Simulation summary

r2SCAN run on Mn2InGe (I4mm) finished: largest atomic moment = 3.71 μB, magnetisation = 0.02 T, size of the spin polarisation at Fermi level = 1 %, lead of parallel spins over the best other order = -129 meV per magnetic atom
r2SCAN+rVV10 run on Cs2MoI6 (Fm-3m) finished: largest atomic moment = 1.76 μB, magnetisation = 0.06 T, size of the spin polarisation at Fermi level = 99 %, lead of parallel spins over the best other order = 13 meV per magnetic atom
r2SCAN+U run on SrMo2O4 (I4_1/amd) finished: largest atomic moment = 1.77 μB, magnetisation = 0.00 T, lead of parallel spins over the best other order = -42 meV per magnetic atom
r2SCAN run on Ti3Sn (Cmcm) finished: largest atomic moment = 0.91 μB, magnetisation = 0.00 T, size of the spin polarisation at Fermi level = 0.00 %, lead of parallel spins over the best other order = -33 meV per magnetic atom
r2SCAN run on MnOs (Pm-3m) finished: largest atomic moment = 3.26 μB, magnetisation = 1.31 T, size of the spin polarisation at Fermi level = 81 %, lead of parallel spins over the best other order = 72 meV per magnetic atom
r2SCAN run on LiCu2O2 (Pnma) finished: largest atomic moment = 0.61 μB, magnetisation = 0.00 T, lead of parallel spins over the best other order = -6 meV per magnetic atom [measured: ordered moment 0.85 μB (for Cu, give or take 0.15, the largest in an elliptical helix, the least 0.45 μB, at 12 K, by NMR and neutron diffraction, on a single crystal)]
r2SCAN run on Co3Zn5 (Cmmm) finished: largest atomic moment = 1.66 μB, magnetisation = 0.53 T, size of the spin polarisation at Fermi level = 1 %, lead of parallel spins over the best other order = 5 meV per magnetic atom
r2SCAN run on L12 Fe3Ga finished: largest atomic moment = 2.60 μB, magnetisation = 1.75 T, size of the spin polarisation at Fermi level = 48 %, lead of parallel spins over the best other order = 155 meV per magnetic atom [measured: Fe3Ga (Fm-3m): ordered moment 1.5 μB (for Fe, 298 K, site A)]
r2SCAN+U run on CrTaO4 (I4_1md) finished: largest atomic moment = 2.44 μB, magnetisation = 0.00 T, lead of parallel spins over the best other order = -1 meV per magnetic atom
r2SCAN+U+rVV10 run on Mn2ZrF8·6H2O (C2/c) finished: largest atomic moment = 4.25 μB, magnetisation = 0.00 T, lead of parallel spins over the best other order = -2 meV per magnetic atom
r2SCAN run on Co7Ge (Pmm2) finished: largest atomic moment = 1.95 μB, magnetisation = 1.58 T, size of the spin polarisation at Fermi level = 55 %, lead of parallel spins over the best other order = 111 meV per magnetic atom
r2SCAN run on CoGaSn (Pnma) finished: largest atomic moment = 0.68 μB, magnetisation = 0.00 T, size of the spin polarisation at Fermi level = 0.00 %, lead of parallel spins over the best other order = -5 meV per magnetic atom
r2SCAN run on ScFeCo2 (R-3m) finished: largest atomic moment = 2.80 μB, magnetisation = 1.04 T, size of the spin polarisation at Fermi level = 55 %, lead of parallel spins over the best other order = 143 meV per magnetic atom
r2SCAN+U run on 12R-Rb2LiFeF6 (R-3m) (remark: the magnetic order is undecided) finished: largest atomic moment = 4.11 μB, magnetisation = 0.00 T, lead of parallel spins over the best other order = 0.0 meV per magnetic atom
r2SCAN run on TbTiSi (P4/nmm) (remark: 4f moments left out) finished: largest atomic moment = 0.69 μB, magnetisation = 0.04 T, size of the spin polarisation at Fermi level = 19 %, lead of parallel spins over the best other order = -5 meV per magnetic atom [measured: ordered moment 8.5 μB (for Tb, give or take 0.3, at 2 K, by neutron diffraction, on a powder)]
r2SCAN run on Ta3Fe7NiPt (P3m1) finished: largest atomic moment = 2.55 μB, magnetisation = 0.00 T, size of the spin polarisation at Fermi level = 0.00 %, lead of parallel spins over the best other order = -11 meV per magnetic atom
HSE06 run on MnTiO3-I finished: largest atomic moment = 4.17 μB, magnetisation = 0.00 T, lead of parallel spins over the best other order = -39 meV per magnetic atom [measured: ordered moment 4.6 μB (for Mn, neutron diffraction)]
r2SCAN run on CuAlCr4S8 (F-43m) finished: largest atomic moment = 2.74 μB, magnetisation = 0.00 T, lead of parallel spins over the best other order = -3 meV per magnetic atom [measured: ordered moment 2.2 μB (for Cr, 2 K, powder neutron diffraction)]
r2SCAN run on Hf2ReCo3 (P6_3/mmc) finished: largest atomic moment = 1.39 μB, magnetisation = 0.00 T, size of the spin polarisation at Fermi level = 0.00 %, lead of parallel spins over the best other order = -27 meV per magnetic atom
r2SCAN+U run on Mg2V4O9 (C2/c) finished: largest atomic moment = 1.45 μB, magnetisation = 0.00 T, lead of parallel spins over the best other order = -2.2 meV per magnetic atom
r2SCAN+U run on gamma-CuMoO4 (remark: the magnetic order is undecided) finished: largest atomic moment = 0.73 μB, magnetisation = 0.00 T, lead of parallel spins over the best other order = -18 meV per magnetic atom
r2SCAN run on V3MoO6 (R32) (remark: the magnetic order is undecided) finished: largest atomic moment = 1.51 μB, magnetisation = 0.45 T
r2SCAN run on Sm4Cd3 (I4/mmm) (remark: 4f moments left out; the magnetic order is undecided) finished: largest atomic moment = 0.27 μB, magnetisation = 0.00 T, size of the spin polarisation at Fermi level = 0.00 %, lead of parallel spins over the best other order = -2 meV per magnetic atom
r2SCAN run on BaCaCoN2 (C2/m) finished: largest atomic moment = 1.63 μB, magnetisation = 0.00 T, lead of parallel spins over the best other order = -135 meV per magnetic atom